Calculated properties

ZrSiO4 (F-43m) | DFT (r2SCAN) | atomic volume 23 Å³ per atom; vs observed: ZrSiO4 (I41/amd): volume = 10.99 Å³/atom (diffraction)
Fe2HfO6Sr (R32) | DFT (r2SCAN) | formation enthalpy -2.4 eV/atom
wurtzite LiF (P63mc), -1% biaxial strain in the (11-20) plane | CHGNet 0.3.0 (machine-learned potential) | atomic volume 11 Å³ per atom; vs observed: unstrained LiF (Fm-3m): volume = 8.17 Å³/atom (diffraction)
N2O8Zn3 (P2_1/c) | MACE-MPA-0 (machine-learned potential) | Voigt–Reuss–Hill shear modulus 30.64 GPa | isotropic Young's modulus in the Voigt–Reuss–Hill (VRH) scheme 81.81 GPa